Benchmark for Li6Y(BO3)3 (P21/c)

### Volume
| source | value | notes |
|---|---|---|
| expt. | 9.85 Å³/atom | diffraction |
| r2SCAN | 9.84 Å³/atom | calculated |